DFT results

[PET-OMAD-S (machine-learned potential)] Li2CsTeCl in I4mm: volume = 28.5 Å³ per atom
[PET-MAD-S 1.6 (machine-learned potential)] Ru2Al3 in I4/mmm, -4.5% biaxial strain in the (110) plane: volume = 12.7 Å³ per atom
[HSE06] Zn3Pt2Sr in P6/mmm: volume = 18.7 Å³ per atom
[GGA-PBEsol] chalcopyrite InAgS2 in I-42d, under biaxial strain of -4.5% in the (001) plane: volume = 23.2 Å³ per atom [experiment: unstrained InAgS2 (I-42d): volume = 24.16 Å³/atom (diffraction)]
[LDA] SnTe in Pnma: volume = 30.0 Å³ per atom [experiment: SnTe (Fm-3m): volume = 31.55 Å³/atom (diffraction)]
[BEEF-vdW] Li2MgZnAs2 in P-4m2: volume = 19.1 Å³ per atom
[r²SCAN] CGe6Si in P3m1: volume = 19.7 Å³ per atom
[PET-OMAD-S (machine-learned potential)] Be3MgSe3Te in Pmm2: volume = 20.3 Å³ per atom